Benchmark for AgH3C5O3S (P-1)

Volume: experiment: 10.92 Å³/atom (293 K, diffraction) | calculated: DFT-r2SCAN 11.06 Å³/atom